Computed values

crystal  symmetry  functional  average volume per atom [Å^3/atom]  experimental value
Sc₂MoO₆  P4₂/mnm  MACE-MPA-0 (machine-learned potential)  12.1  -
Y₃Cu₄Zn₂  C2/m  r²SCAN  18.6  -
Sc₅ZrRh₆  Cmmm  GGA-PBEsol  16.4  -
Os₂B₃  P6₃/mmc  BEEF-vdW  9.7  -
In₂Al₃P₃S₃  Pmm2  GGA-PBEsol  22.9  -
CoRu₃GeSi₃  R3  GGA-PBEsol  12.7  -
Zn₃SSe₂  Cc  Stillinger-Weber (force field)  21.9  -
IrGa₄Al  I4/mcm  GGA-PBEsol  16.4  -
Pd₃Au₃InSb  Pm  r²SCAN  17.4  -
GdCu₂  Fd-3m  r²SCAN  17.0  -
GaAl₂PSb₂  Cm  PET-OMAD-S+D3(BJ) (machine-learned potential)  24.8  -
LuTeH  P-6m2  GGA-PBEsol  17.6  -
ordered TaSe₀.₂₅S₁.₇₅  Pm  rev-vdW-DF2  19.5  -
In7GaSe8  R3m  HSE06+D3  29.5  -
Hf₃PtAl₃Ge₂  P-62m  r²SCAN  17.2  -
Cu3SbSe4  Pmm2  GGA-PBEsol  22.3  Cu3SbSe4 (I-42m): volume 22.59 Å³/atom (diffraction)
RuCo3Ni3Zn  Fmm2  MACE-MPA-0 (machine-learned potential)  11.7  -
U₂RuC₂  I4/mmm  PET-OMat-S (machine-learned potential)  14.8  -
CsPbTlBr₆  P312  GGA-PBEsol  42.3  -
Ba₂Rh  P4₂/mnm  r²SCAN  40.8  -
Sc2Fe3Si  P63/mmc  GGA-PBEsol  13.5  -
ordered K₂.₅Li₀.₅Sb  R-3m  PET-OMAD-S+D3(BJ) (machine-learned potential)  33.7  -
HfTi3Zr8N4  C2/m  SevenNet-l3i5 (machine-learned potential)  17.2  -
Sn₂PtSe₅S  Cm  r2SCAN+D3(BJ)  24.2  -
ordered Sc₀.₅In₁.₅ZnN  Amm2  r²SCAN  16.9  -
VWO₅  P1  PET-OMat-S (machine-learned potential)  13.4  -
Ag2Cd3HgAl2S8  Pm  PET-OMat-S (machine-learned potential)  24.1  -
ordered Ba₁.₅Sr₀.₅VO₄  Amm2  GGA-PBEsol  14.1  -
Sr₅Ca  P-62m  LDA  46.9  -
CuAgAs₂O₄  P1  GGA-PBEsol  15.4  -
Li2Ga2Se3S  C2  r²SCAN  22.4  -
ordered Hf₁.₅Ti₀.₅Pd  P4mm  SevenNet-0 (machine-learned potential)  18.8  -